Simulation summary

Ca4Co4B3C in I4mm; PBEsol; atomic volume 16.2 Å3/atom
Ta7Fe6 in R-3m; PBEsol; unit cell dimension a 4.890 angstrom; lattice parameter c 26.63 angstrom; density ρ 14.47 g/cc; mean nearest-neighbour (NN) spacing 2.542 angstrom; smallest interatomic separation 2.387 angstrom
Co4PdNi in P3m1, (11-20) slab, 6.3 Å film; PBEsol; work function 4.64 eV
Ba6PtAs2 in C2/m, (010) slab, 9.2 Å film; rMS-RPBEl (remark: doubtful: it includes the strain energy of another functional's geometry); surface energy 0.40 J/m^2
Ta5Cu in C2/m, (110) slab, 9.6 Å film; HSE06 (remark: doubtful: it includes the strain energy of another functional's geometry); surface energy 2.84 J/m^2
TiAg3Zn12 in P4/mmm, Cd_Ag center (site 1 of 2), 1 in 6; r2SCAN+SOC; DOS near EF (about ±0.4 eV) 0.296 states/eV per atom
Sc4SnBiN2 in P-6m2, (11-20) slab, 8.3 Å film; HSE12s (remark: doubtful: it includes the strain energy of another functional's geometry); surface energy 1.24 J/m^2
NiCuS4, Cl substituting for S (site 2 of 2) in a sheet, 1 in 24; HSE06; work function 5.43 eV
RbAlS2 in Ama2; HSE06; atomic volume 32.5 Å3/atom
VCdI4 in C2/m, 2D sheet, 1 layer; HSE12s; calculated E_gap 2.77 eV
Ba3TaN3 in Cmcm; r²SCAN; electron band mass 0.43 mₑ
PtN2 in Pa-3, Mn substituting for Pt, 1 in 16; mTASK; net spin magnetization integrated over the cell 3.002 μ_B; largest single-site spin moment (m_max) 3.684 μ_B
MnPt3O8, Cr_Pt center in a sheet, 1 in 9; HISS (remark: doubtful); calculated max. energy gap near EF 2.353 eV
RbKS in Pnma, (001) slab, 9.4 Å film; r²SCAN; surface energy 0.28 J/m^2
Sn2Si5C in Cm, (010) slab, 9.6 Å film; r2SCAN+SOC; calculated E_gap 0.00 eV
CrMn2Si in P4/mmm, Mn_Cr^{0} center, 32-atom cell; AM05; DOS near EF (about ±0.4 eV) 0.809 states/eV per atom; spin polarization near EF 3.38 %; net spin magnetization integrated over the cell 1.617 μ_B; largest single-site spin moment (m_max) 1.498 μ_B
Ti5Pd in P4/mmm, Ti_i^{0} center, 24-atom cell, Ti-rich; r2SCAN+SOC (remark: doubtful: it includes the strain energy of another functional's geometry); ΔEf 2.94 eV
YMn2Ge2 in I4/mmm; r²SCAN; DOS near EF (about ±0.4 eV) 0.487 states/eV per atom; spin polarization near EF -41.95 %; largest single-site spin moment (m_max) 3.813 μ_B [experiment: ordered moment = 2.23 μB (for Mn, 2 K, neutron powder diffraction)]
CaFeO2Cl in C2/m, (100) slab, 18.7 Å film; HSE06 (remark: not the ground state); conduction band minimum below the vacuum level 4.72 eV
Ga3PAsSb in P3m1; HSE06; calculated max. energy gap near EF 0.374 eV; calculated HOMO-LUMO energy gap ΔEHL 0.374 eV
LaPdGe2Si in I4mm, (100) slab, 8.9 Å film; HSE06; calculated E_gap 0.00 eV
Pd6Se7Cl in P2_1/m, middle pair; PBEsol; DOS near EF (about ±0.4 eV) 0.551 states/eV per atom; pair binding energy (negative = bound) 0.051 eV
HfTa2Ge2 in P4/mbm; PET-MAD-S 1.6 (machine-learned potential); atomic volume 17.1 Å3/atom
Mg4IrZn in I4/m, Au_Ir center, 1 in 10; PBEsol (remark: doubtful); substitutional energy -0.21 eV